Calculations on Mg₂CdPb (F-43m, cubic) with PET-OMat-S (machine-learned potential) yield a volume of 25.2 Å³ per atom.

Calculations on SrSb₂Ta₂O₉ (I4/mmm, tetragonal) (at a pressure of 4 GPa) with PBEsol yield a volume of 12.5 Å³ per atom.

With PBEsol, we obtain for Hg2SSe (P-4m2) a volume of 27.1 Å³ per atom.

Calculations on Co₃ZnN (Pm-3m, cubic) with MACE-MPA-0 (machine-learned potential) yield a volume of 10.4 Å³ per atom.

With MACE-MPA-0+D3(BJ) (machine-learned potential), we obtain for litharge (lead(II) oxide) a volume of 20.9 Å³ per atom. Experiment gives it a volume of 19.67 Å³/atom (182 K, diffraction).

Calculations on BeO (beryllium oxide) (F-43m, cubic) with SCAN yield a volume of 6.8 Å³ per atom. Measurements on BeO (P63mc) find a volume of 6.90 Å³/atom (diffraction).

With PBEsol+D3(BJ), we obtain for sphalerite zinc selenide ((111) plane strained biaxially by +1%) a volume of 22.0 Å³ per atom. Experimentally, unstrained ZnSe (F-43m) has a volume of 22.76 Å³/atom (diffraction).

Calculations on Mo₂Se₃Te (P3m1, trigonal) ((0001) plane strained biaxially by -0.75%) with MACE-MPA-0+D3(BJ) (machine-learned potential) yield a volume of 21.1 Å³ per atom.

Calculations on VZn₂Al (P4/mmm, tetragonal) ((100) plane strained biaxially by -3%) with PBEsol yield a volume of 13.0 Å³ per atom.

Calculations on rock salt manganese sulfide ((001) plane strained biaxially by +1.2%) with rev-vdW-DF2 (remark: not the ground state) yield a volume of 16.1 Å³ per atom. Experimentally, unstrained MnS (Fm-3m) has a volume of 17.82 Å³/atom (diffraction).

With MACE-MPA-0 (machine-learned potential), we obtain for AgBiSe₂ (silver bismuth selenide) (P3m1, trigonal) a volume of 32.8 Å³ per atom. Measurements on AgBiSe2 (R-3m) find a volume of 24.77 Å³/atom (diffraction).

Calculations on Zn₃BiPAs₂ (P-6m2, hexagonal) with MACE-MPA-0 (machine-learned potential) yield a volume of 27.8 Å³ per atom.

Calculations on Sn₄S₅Se₃ (P3m1, trigonal) ((0001) plane strained biaxially by +2.4%) with MACE-MPA-0+D3(BJ) (machine-learned potential) yield a volume of 24.3 Å³ per atom.

Calculations on Mo (molybdenum) (Im-3m, cubic) with PBE yield a volume of 15.8 Å³ per atom. In the lab, it shows a volume of 15.59 Å³/atom (diffraction).

With PET-OMat-S (machine-learned potential), we obtain for Zn₆S₂Se₃Te (Cm, monoclinic) (uniaxial [010] strain of -2.4%) a volume of 23.1 Å³ per atom.

With PET-OMat-S (machine-learned potential), we obtain for Li2PdIn (F-43m) (-1% uniaxial strain along [111]) a volume of 16.4 Å³ per atom.

Calculations on CoSe (cobalt(II) selenide) (P6₃/mmc, hexagonal) (uniaxial [0001] strain of -1.2%) with PET-OMat-S (machine-learned potential) yield a volume of 14.7 Å³ per atom. Experiment gives unstrained CoSe (P63/mmc) a volume of 15.12 Å³/atom (diffraction).

With PBEsol, we obtain for YSc₄N₅ (R-3m, rhombohedral) (uniaxial [0001] strain of -1%) a volume of 11.7 Å³ per atom.

With LDA, we obtain for Zr₄CN₃ (Cmmm, orthorhombic) (uniaxial [001] strain of -1%) a volume of 11.7 Å³ per atom.

Calculations on Pb₂ZrSnO₆ (Amm2, orthorhombic) with LDA yield a volume of 13.6 Å³ per atom.

With PBEsol, we obtain for NbTiMoN₃ (Amm2, orthorhombic) ((001) plane strained biaxially by -1.6%) a volume of 9.7 Å³ per atom.

With SevenNet-0 (machine-learned potential), we obtain for TiIrSi (Pnma, orthorhombic) a volume of 14.7 Å³ per atom.

With PBEsol, we obtain for Sc₄GaAlAs₆ (P3m1, trigonal) a volume of 26.1 Å³ per atom.

With PBE, we obtain for Pd3Ru2PtSi3 (Amm2) (+1% biaxial strain in the (001) plane) a volume of 14.6 Å³ per atom.